First-principles data

Compound, Symmetry, System, Theory, Remark, Bulk modulus B [GPa], lab value
Ba2ScTaO6, Amm2, -, MACE-MPA-0 (machine-learned potential), -, 125, -
Ga2AlSbAs2, #6, -, PBE, -, 55, -
SnPtS4, P3m1, -, PBE+D3(BJ), -, 44, -
NiHgF3, #221, -, PBE+U, -, 83, -
nickel, #225, -, PBE, -, 192, "bulk modulus 188 GPa (fcc, 0 K)"
Rb2PdC2, #164, -, PET-OMAD-S (machine-learned potential), -, 34, -
In5P2As3, R3m, -, GFN1-xTB (tight binding), -, 59, -
ordered Li0.8Na0.2F, #166, -, PET-MAD-S 1.6 (machine-learned potential), -, 66, -
molybdenum, #225, -, EAM (force field), doubtful: the cell is unstable against strain in DFT, 134, "Mo (bcc, Im-3m): bulk modulus 273 GPa (298 K)"
Ga4As2NSb, Pm, -, PET-OMat-S (machine-learned potential), -, 63, -
Co, Fm-3m, -, WC, -, 238, bulk modulus 182 GPa (300 K)
w-aluminium nitride, -, external pressure of 10 GPa, PBEsol+D3(BJ), -, 247, "AlN (wurtzite, P63mc) at ambient pressure: bulk modulus 207.9 GPa"
Al, Fm-3m, -, PBE+D3(BJ), -, 88, bulk modulus 77 GPa (approximate value)
ZnGe2O5, #2, -, SevenNet-0 (machine-learned potential), -, 96, -
K2SrC2O6, #166, -, LDA+U, -, 59, -
K2AuFeH6, #123, -, PET-OMat-S (machine-learned potential), -, 36, -
Mg3CdHg2Te6, #6, -, SevenNet-l3i5 (machine-learned potential), -, 32, -
alpha-PbO2-type GeO2, Pbcn, -, rigid-ion Morse (force field), -, 278, "bulk modulus 256 GPa (powder, diamond-anvil X-ray diffraction)"
CsBa2Br5, #140, -, PET-OMAD-S (machine-learned potential), -, 13, -
potassium metatitanate, #71, -, PBEsol, -, 72, -
ordered Zr0.5Hf0.5O2, #166, -, MACE-MPA-0 (machine-learned potential), -, 239, -
cubic MoC, Fm-3m, -, PBEsol, -, 362, -
B2 CaHg, -, -, PBE+D3, -, 39, -
SrCaPCl, #123, -, WC, -, 44, -
caesium tin chloride, #221, cell parameters taken from CsGeCl3, RPBE, -, 36, -
La3MnBr3, #221, -, PET-OMat-S (machine-learned potential), not the ground state, 41, -
YScInN3, #156, -, PET-OMat-S (machine-learned potential), -, 162, -
Cs4TiSe4, #215, -, PET-OMAD-S (machine-learned potential), -, 13, -
cubic ZrO2, Fm-3m, -, MACE-MPA-0 (machine-learned potential), -, 231, "ZrO2 (cubic, Fm-3m): bulk modulus 239 GPa (film, nanostructure, nanocrystalline, 5-10 nm grains, stabilizer-free, derived from indentation, nanoindentation)"
Ti2RuCu, #99, -, PET-OMat-S (machine-learned potential), -, 152, -
HfNbFe4, #216, -, SevenNet-0 (machine-learned potential), -, 150, -
ZrSi2GeO8, #2, -, MACE-MPA-0 (machine-learned potential), -, 226, -